First-principles data

Zn4S2SeTe (space group P3m1) / MACE-MPA-0 (machine-learned potential) / shear modulus (VRH average) 22.82 GPa / Hill Young's modulus E$_{H}$ 59.97 GPa / second-order elastic constant C$_{11}$ 84.12 GPa / second-order elastic constant C$_{12}$ 39.76 GPa / second-order elastic constant C$_{13}$ 31.66 GPa / second-order elastic constant C$_{33}$ 110.1 GPa
V$_{2}$CaO$_{5}$ (space group Pmmn, #59) / HSE06 (remark: not the ground state) / net magnetic moment μ 0.25 μB/atom
MgHF (space group I4$_{1}$md, #109) / PET-MAD-S 1.6 (machine-learned potential) / formation energy per atom -2.02 eV/atom
CoBa$_{4}$ (space group Pm-3m, #221) / PBEsol / VRH Poisson's ratio 0.234 / polycrystalline longitudinal sound velocity 2.384 km/s / speed of sound (shear waves, polycrystal) 1.404 km/s / Debye temperature from elastic constants 132.4 K
Al$_{5}$FeHf (space group P4/mmm, #123), biaxially strained by -1.2% in the (110) plane / r2SCAN / cell parameter a 4.074 Å / unit-cell edge length c 6.570 Å / density ρ 5.624 g/cm3 / ⟨d$_{NN}$⟩ 2.528 Å / smallest first-neighbour distance of aluminum 2.399 Å / d$_{max}$ from Al to its first coordination shell 2.910 Å
Mg4GaPb (space group R-3m) / PBEsol / calculated E$_{g}$ 0.00 eV
ordered GaTe$_{0.5}$S$_{0.5}$ (space group P4/mmm, #123) / PBEsol / average DOS within approximately ±0.2 eV of the Fermi level 0.343 states/eV per atom / mean magnitude of the group velocity on the Fermi surface 9.018 10⁵ m/s
Sn$_{4}$Cu$_{2}$NbZr (space group Cm, #8), 16 GPa / PBEsol / average DOS within approximately ±0.4 eV of the Fermi level 0.299 states/eV per atom
MnPtCuAl (space group F-43m), spins up-up-down-down / r2SCAN / average DOS within approximately ±0.4 eV of the Fermi level 0.378 states/eV per atom / largest atomic spin magnetic moment 3.960 μ_B
Al$_{6}$Rh$_{3}$Ni$_{2}$Co (space group Pm, #6) / PBEsol / average DOS within approximately ±0.4 eV of the Fermi level 0.436 states/eV per atom / spin polarization near the Fermi level 1.57 % / largest atomic spin magnetic moment 0.154 μ_B
TiNBr (space group R-3m), +1.5% biaxial strain in the (0001) plane / rev-vdW-DF2 / mean atomic volume 16.5 Å3/atom; vs measured: unstrained TiNBr (Pmmn): volume 18.26 Å³/atom (diffraction)
C16H22O8 (space group P-1), at 1 GPa / r2SCAN+D3(BJ) (remark: doubtful) / m$_{e}$* 8.87 mₑ
bismuth selenobromide (space group P2$_{1}$/m, #11) / SevenNet-0+D3(BJ) (machine-learned potential) (remark: doubtful: it relaxed to a cell whose proportions differ from the given one's by over 8%) / mean atomic volume 30.7 Å3/atom
Au$_{5}$Mo (space group P-62m, #189), biaxially strained by +2% in the (0001) plane / PBEsol+DMFT / calculated E$_{g}$ 0.00 eV
tantalum(IV) sulfide (space group P4$_{2}$/mnm, #136) / TASK / average DOS within approximately ±0.2 eV of the Fermi level 0.432 states/eV per atom
YLuAu2In4 (space group Amm2) / MACE-MPA-0 (machine-learned potential) / shear modulus (VRH average) 24.50 GPa / Hill Young's modulus E$_{H}$ 66.32 GPa / VRH Poisson's ratio 0.354 / polycrystalline longitudinal sound velocity 3.282 km/s / speed of sound (shear waves, polycrystal) 1.562 km/s / Debye temperature from elastic constants 183.7 K
PdCr$_{3}$ (space group Pm-3n, #223) / PBEsol / polycrystalline longitudinal sound velocity 6.259 km/s / speed of sound (shear waves, polycrystal) 2.761 km/s / Debye temperature from elastic constants 403.8 K
Li (space group I4/mmm) / PET-OMat-S (machine-learned potential) (remark: doubtful) / mean atomic volume 20.1 Å3/atom; vs measured: Li (Im-3m): volume 21.63 Å³/atom (293 K, diffraction)
CuP2VS6 (space group P2/c) / PBEsol+SOC (remark: not the ground state) / average DOS within approximately ±0.4 eV of the Fermi level 0.564 states/eV per atom / largest atomic spin magnetic moment 1.812 μ_B / largest absolute orbital contribution to an atom's magnetic moment 0.026 μ_B
HfAc$_{2}$N$_{2}$S$_{2}$ (space group I4/mmm, #139) / PBEsol (remark: doubtful) / average high-frequency dielectric constant 8.719 / n$_{avg}$ (long-wavelength limit, mean over directions) 2.953
Sn6GeSi5 (space group P3m1) / PET-MAD-S 1.6 (machine-learned potential) / bulk elastic modulus 56 GPa
Ni$_{2}$GeS$_{4}$ (space group Fd-3m, #227) / r2SCAN / mean atomic volume 16.7 Å3/atom
Pd2AuTe6 (space group P-31m) / PBEsol / bulk elastic modulus 72 GPa
Na2HgSnSe4 (space group I-42m) / r2SCAN / m$_{e}$* 0.22 mₑ
ZnCoSr$_{2}$O$_{2}$S$_{2}$ (space group P3m1, #156) / MACE-MPA-0 (machine-learned potential) / mean atomic volume 19.3 Å3/atom
Al$_{3}$PtY$_{4}$ (space group Pmm2, #25), biaxially strained by -4.5% in the (010) plane, cell otherwise fixed / MN12-L / average DOS within approximately ±0.2 eV of the Fermi level 0.795 states/eV per atom
NbCsCl$_{3}$ (space group P6$_{3}$/mmc, #194) / MACE-MPA-0 (machine-learned potential) (remark: doubtful: it relaxed to a cell whose proportions differ from the given one's by over 8%) / mean atomic volume 28.7 Å3/atom
InIrY (space group C2/m, #12) / vdW-DF-cx / average DOS within approximately ±0.2 eV of the Fermi level 0.499 states/eV per atom
Pt$_{2}$Fe$_{5}$ (space group C2/m, #12) / PBEsol / density ρ 12.71 g/cm3 / ⟨d$_{NN}$⟩ 2.479 Å / cell parameter a 9.244 Å / length of lattice vector b 2.815 Å / unit-cell edge length c 6.765 Å / lattice parameter β (conventional cell) 96.55 deg
BiSn$_{2}$Au$_{4}$Sb (space group P2, #3) / r2SCAN / average DOS within approximately ±0.4 eV of the Fermi level 0.445 states/eV per atom
Al$_{2}$Cr$_{3}$HfC$_{2}$ (space group P3m1, #156) / SevenNet-l3i5 (machine-learned potential) / mean atomic volume 12.7 Å3/atom
Ca5Pt4 (space group C2/m) / r2SCAN / mean atomic volume 24.0 Å3/atom